Calculated properties

Task: estimate the r2SCAN+U result for monoclinic ThFeI4Cl2 (No. 15).
Answer: enthalpy of formation -1.34 eV/atom

Task: estimate the r2SCAN+rVV10 result for BiBO3 (P6322).
Answer: calculated density 6.85 g/cm³, decomposition energy ΔE_d (compound minus competing phases) 47 meV per atom and cohesive energy E_c 5.48 eV/atom

Q: What does r2SCAN meta-GGA give for trigonal AuCuBaH (No. 156)?
A: The magnetization M is 0.00 Bohr magnetons per atom.

Task: estimate the HSE06 hybrid DFT result for cubic perovskite potassium trifluoroberyllate.
Answer: calculated minimum direct band gap 10.65 eV, calculated density 3.46 g/cm³ and decomposition energy ΔE_d (compound minus competing phases) 350 meV per atom

Task: estimate the r2SCAN+rVV10 result for orthorhombic lead hydroxide (Pb(OH)2) (No. 43).
Answer: calculated energy band gap 3.91 eV

Task: estimate the r2SCANh result for rhombohedral TaLu2LiO6 (No. 146).
Answer: calculated energy band gap 6.06 eV

Q: What does r2SCAN+U+rVV10 give for K2CrF5 (P4/mmm)?
A: The magnetization M is 0.00 Bohr magnetons per atom.

Q: What does DFT (PBE) give for tetragonal CoNbBC (No. 129)?
A: The magnetization M is 0.00 Bohr magnetons per atom.

Task: estimate the r2SCAN+rVV10 result for tetragonal Ag2CsI3 (No. 115).
Answer: atomic volume 38.4 Å³/atom
Measurements on Ag2CsI3 (Pnma) find a volume of 39.52 Å³/atom (diffraction).

Q: What does RPBE give for tetragonal Ni2HoGe2 (No. 139) (compare: elements) (remark: 4f levels left out)?
A: The bandgap computed using the RPBE functional is 0.00 eV.

Task: estimate the r2SCAN meta-GGA result for monoclinic Mn2CuF6 (No. 12).
Answer: enthalpy of formation -2.50 eV/atom

Task: estimate the DFT (PBE) result for hexagonal Ti2ScB6 (No. 191).
Answer: magnetization M 0.00 Bohr magnetons per atom